First-principles data

* HfO$_{6}$Sr$_{2}$Ti (space group I4/m, no. 87): GGA-PBE (remark: without LO-TO splitting) ω$_{max}$(Γ) 796 cm-1
* AISe (space group P4/nmm, no. 129): PET-OMat-S (machine-learned potential) (remark: without LO-TO splitting) ω$_{max}$(Γ) 185 cm-1; vs lab value: AgInSe2 (I-42d): highest zone-centre phonon = 219 cm⁻¹ (single crystal, polarised far-infrared reflectivity at room temperature)
* TiIrO4 (space group Cmmm): GGA-PBEsol (remark: without LO-TO splitting) ω$_{max}$(Γ) 773 cm-1
* GeSiSn$_{2}$ (space group R3m, no. 160): MACE-MPA-0 (machine-learned potential) (remark: without LO-TO splitting) ω$_{max}$(Γ) 279 cm-1
* MoN$_{2}$W (space group P6$_{3}$/mmc, no. 194): PET-OMat-S (machine-learned potential) (remark: without LO-TO splitting) ω$_{max}$(Γ) 582 cm-1
* GeNi$_{2}$Si (space group Pmc2$_{1}$, no. 26): MACE-MPA-0 (machine-learned potential) (remark: without LO-TO splitting) ω$_{max}$(Γ) 342 cm-1
* Co$_{2}$FePd (space group P4mm, no. 99): PET-OMat-S (machine-learned potential) (remark: without LO-TO splitting) ω$_{max}$(Γ) 245 cm-1
* Li2TaNbO6 (space group Amm2): GGA-PBE (remark: without LO-TO splitting) ω$_{max}$(Γ) 861 cm-1
* PbGeCSi (space group R3m): PET-OMat-S (machine-learned potential) (remark: without LO-TO splitting) ω$_{max}$(Γ) 701 cm-1
* Si$_{2}$TiZr (space group Pmn2$_{1}$, no. 31): PET-MAD-S 1.6 (machine-learned potential) (remark: without LO-TO splitting) ω$_{max}$(Γ) 418 cm-1
* NbSi$_{4}$W (space group Cmmm, no. 65): PET-OMat-S (machine-learned potential) (remark: without LO-TO splitting) ω$_{max}$(Γ) 384 cm-1
* GeNiPtSi (space group Pmc2$_{1}$, no. 26): MACE-MPA-0 (machine-learned potential) (remark: without LO-TO splitting) ω$_{max}$(Γ) 357 cm-1
* AlAs$_{5}$Ga$_{3}$In (space group Imm2, no. 44): GGA-PBEsol (remark: without LO-TO splitting) ω$_{max}$(Γ) 369 cm-1
* Pt$_{3}$Te$_{2}$ (space group I4/mmm, no. 139): PBE+D3(BJ) (remark: without LO-TO splitting) ω$_{max}$(Γ) 195 cm-1
* Mg$_{3}$O$_{5}$Zn$_{2}$ (space group C2/m, no. 12): GGA-PBEsol (remark: without LO-TO splitting) ω$_{max}$(Γ) 551 cm-1
* TiNbN2 (space group P-6m2): GGA-PBE (remark: without LO-TO splitting) ω$_{max}$(Γ) 660 cm-1
* O$_{5}$TiW (space group Pmn2$_{1}$, no. 31): GGA-PBEsol (remark: without LO-TO splitting) ω$_{max}$(Γ) 978 cm-1
* CN$_{2}$Nb$_{2}$Ta (space group Immm, no. 71): DFT-LDA (remark: without LO-TO splitting) ω$_{max}$(Γ) 679 cm-1
* molybdenum tetraboride (space group Immm, no. 71): GGA-PBEsol (remark: without LO-TO splitting) ω$_{max}$(Γ) 880 cm-1
* CuGaSSe (space group Cc, no. 9): GGA-PBE (remark: without LO-TO splitting) ω$_{max}$(Γ) 315 cm-1
* CNNbTa (space group Cm, no. 8): MACE-MPA-0 (machine-learned potential) (remark: without LO-TO splitting) ω$_{max}$(Γ) 480 cm-1
* Mg$_{2}$O$_{8}$Pt$_{3}$ (space group R$\bar{3}$m, no. 166): SevenNet-l3i5 (machine-learned potential) (remark: without LO-TO splitting) ω$_{max}$(Γ) 626 cm-1
* Ag$_{2}$Al$_{3}$Ni (space group P4/mmm, no. 123): GGA-PBE (remark: without LO-TO splitting) ω$_{max}$(Γ) 320 cm-1
* NbP$_{2}$Ti (space group Imm2, no. 44): GGA-PBE (remark: without LO-TO splitting) ω$_{max}$(Γ) 373 cm-1
* PtSi$_{2}$Ti (space group P2$_{1}$/m, no. 11): PET-OMAD-S (machine-learned potential) (remark: without LO-TO splitting) ω$_{max}$(Γ) 385 cm-1
* NiSe$_{2}$Zn (space group R$\bar{3}$m, no. 166): MACE-MPA-0 (machine-learned potential) (remark: without LO-TO splitting) ω$_{max}$(Γ) 161 cm-1
* Co4HfZrSi4 (space group C2/m): PET-OMat-S (machine-learned potential) (remark: without LO-TO splitting) ω$_{max}$(Γ) 498 cm-1
* Ta4NbC5 (space group C2/m): GGA-PBE (remark: without LO-TO splitting) ω$_{max}$(Γ) 645 cm-1
* AuBiCuSn (space group P3m1, no. 156): PET-OMat-S (machine-learned potential) (remark: without LO-TO splitting) ω$_{max}$(Γ) 187 cm-1
* CoAgCu2 (space group P-6m2): GGA-PBEsol (remark: without LO-TO splitting) ω$_{max}$(Γ) 266 cm-1
* ScInO3 (space group R3c): MACE-MPA-0+D3(BJ) (machine-learned potential) (remark: without LO-TO splitting) ω$_{max}$(Γ) 623 cm-1
* Sc3In2N5 (space group Immm): GGA-PBEsol (remark: without LO-TO splitting) ω$_{max}$(Γ) 602 cm-1